BiTeCl (P63mc) / vdW-DF-cx / V/N: 33 Å³ per atom
In3Ni2 (#71) / r2SCAN+rVV10 / V/N: 18 Å³ per atom; vs measured: In3Ni2 (P-3m1): volume 17.65 Å³/atom (diffraction)
LuAlB2O6 (#148) / PBEsol / V/N: 9 Å³ per atom
Ru2Ge (#189) / rSCAN / V/N: 14 Å³ per atom